Measurements on In2O3 (Ia-3) find an optical gap of 3.7 eV (roughly, the onset of strong absorption, above a weak onset, at an unstated temperature).
Q: What does DFT-r2SCAN give for rhombohedral In2O3?
A: The theoretical smallest direct gap is 1.84 eV.

Task: estimate the DFT-HSE06 result for Rh7TaSe36Cl24 (P1).
Answer: theoretical smallest direct gap 1.15 eV

Q: What does DFT-HSE06 give for orthorhombic Sc2SeS2 (Immm, #71)?
A: The theoretical smallest direct gap is 2.59 eV, the theoretical band-gap energy (incl. SOC) is 2.10 eV, the volumetric mass density is 3.39 g/cm3 and the energy above the lowest-energy combination of other phases is 17 meV/atom.

Task: estimate the DFT-HSE06 result for orthorhombic PtSiSb (Pbca, #61).
Answer: theoretical smallest direct gap 0.58 eV and theoretical band-gap energy (incl. SOC) 0.40 eV

Q: What does DFT-r2SCAN give for LaHf2F11 (Ibam)?
A: The theoretical smallest direct gap is 7.29 eV.

Q: What does DFT-HSE06 give for monoclinic Zn2CaSrAs3 (C2/m, #12)?
A: The theoretical smallest direct gap is 0.87 eV and the theoretical band-gap energy (incl. SOC) is 0.82 eV.

Task: estimate the DFT-HSE06 result for orthorhombic AlBaH5 (Pna21, #33).
Answer: theoretical smallest direct gap 3.80 eV and theoretical band-gap energy (incl. SOC) 3.65 eV

Task: estimate the HSE06+D3 result for tetragonal Al2BeSiN4 (I-42m, #121).
Answer: theoretical smallest direct gap 4.69 eV, volumetric mass density 3.34 g/cm3 and energy above the lowest-energy combination of other phases 54 meV/atom

Task: estimate the DFT-HSE06 result for orthorhombic Sn2Sr3O7 (Cmcm, #63).
Answer: theoretical smallest direct gap 4.26 eV, volumetric mass density 5.99 g/cm3 and energy above the lowest-energy combination of other phases 2 meV/atom

Experimentally, GaSb (P63mc) has a band gap of 0.84 eV (nanostructure, monochromated valence EELS onset).
Q: What does DFT-HSE06 give for wurtzite GaSb (P63mc, #186)?
A: The theoretical smallest direct gap is 0.74 eV.

Q: What does DFT-HSE06 give for tetragonal Al2SiTe (I-42d, #122)?
A: The theoretical smallest direct gap is 1.57 eV and the theoretical band-gap energy (incl. SOC) is 1.44 eV.

Q: What does DFT-HSE06 give for monoclinic HfBi4Si5O18 (Pm, #6)?
A: The theoretical smallest direct gap is 5.18 eV, the volumetric mass density is 5.93 g/cm3 and the energy above the lowest-energy combination of other phases is 62 meV/atom.

Q: What does DFT-HSE06 give for CdInPSe (R3m)?
A: The theoretical smallest direct gap is 1.36 eV and the theoretical band-gap energy (incl. SOC) is 1.29 eV.

Q: What does DFT-HSE06 give for cubic RuSeS (P213, #198)?
A: The theoretical smallest direct gap is 1.71 eV and the theoretical band-gap energy (incl. SOC) is 1.39 eV.

Q: What does DFT-HSE06 give for monoclinic YLiI4 (P2/m, #10)?
A: The theoretical smallest direct gap is 3.10 eV.

Q: What does DFT-HSE06 give for monoclinic Ga2Cu2TeS3 (C2, #5)?
A: The theoretical smallest direct gap is 1.81 eV and the theoretical band-gap energy (incl. SOC) is 1.77 eV.

Experiment gives SrO (Fm-3m) a smallest direct gap of 5.79 eV (NaCl structure, 2 K, at X).
Task: estimate the DFT-HSE06 result for rock-salt SrO.
Answer: theoretical smallest direct gap 4.89 eV

Task: estimate the DFT-HSE06 result for orthorhombic Gd3SbO7 (Cmcm, #63).
Answer: theoretical smallest direct gap 4.94 eV

Task: estimate the r²SCANh result for NiVO4 (C2/m).
Answer: theoretical smallest direct gap 1.30 eV and volumetric mass density 4.39 g/cm3

Task: estimate the DFT-HSE06 result for tetragonal SnLi2SiS4 (I-42m, #121).
Answer: theoretical smallest direct gap 2.61 eV, theoretical band-gap energy (incl. SOC) 2.36 eV, volumetric mass density 3.03 g/cm3 and energy above the lowest-energy combination of other phases 31 meV/atom

Task: estimate the DFT-HSE06 result for monoclinic TaGdO4 (P2/c, #13).
Answer: theoretical smallest direct gap 6.09 eV

Q: What does DFT-HSE06 give for RbAgO2 (Cmcm)?
A: The theoretical smallest direct gap is 3.15 eV.

Q: What does HSE06+D3 give for tetragonal Ga2TeSe2 (I41md, #109)?
A: The theoretical smallest direct gap is 2.63 eV, the theoretical band-gap energy (incl. SOC) is 2.22 eV, the volumetric mass density is 5.21 g/cm3 and the energy above the lowest-energy combination of other phases is 5 meV/atom.

Q: What does DFT-HSE06 give for triclinic TcCd7Ag16Si8O32 (P1, #1)?
A: The theoretical smallest direct gap is 0.93 eV.

Task: estimate the DFT-HSE06 result for tetragonal NiLiSbO4 (P4122, #91).
Answer: theoretical smallest direct gap 3.98 eV, volumetric mass density 5.36 g/cm3 and energy above the lowest-energy combination of other phases -19 meV/atom

Task: estimate the DFT-HSE06 result for cubic PbGe3Te4 (Pm-3m, #221).
Answer: theoretical smallest direct gap 0.08 eV

Q: What does DFT-HSE06 give for orthorhombic ScSbO4 (Pbcn, #60)?
A: The theoretical smallest direct gap is 5.13 eV.

In the lab, HfBaN2 (P4/nmm) shows a smallest direct gap of 2.18 eV (298 K, diffuse reflectance).
Q: What does DFT-HSE06 give for tetragonal HfBaN2 (P4/nmm, #129)?
A: The theoretical smallest direct gap is 2.28 eV.

Q: What does HSE06+D3 give for trigonal Bi4As2Se3 (P-3m1, #164)?
A: The theoretical smallest direct gap is 0.38 eV, the theoretical band-gap energy (incl. SOC) is 0.09 eV, the volumetric mass density is 8.55 g/cm3 and the energy above the lowest-energy combination of other phases is 27 meV/atom.

Q: What does DFT-HSE06 give for In7GaO12 (C2/c)?
A: The theoretical smallest direct gap is 2.72 eV, the theoretical band-gap energy (incl. SOC) is 2.69 eV, the volumetric mass density is 7.01 g/cm3 and the energy above the lowest-energy combination of other phases is 22 meV/atom.

Q: What does DFT-HSE06 give for orthorhombic SnZrO4 (Cmmm, #65)?
A: The theoretical smallest direct gap is 3.93 eV and the theoretical band-gap energy (incl. SOC) is 3.93 eV.

Task: estimate the r²SCANh result for monoclinic V3CaO8 (P21/m, #11).
Answer: theoretical smallest direct gap 0.67 eV, volumetric mass density 3.56 g/cm3 and energy above the lowest-energy combination of other phases 26 meV/atom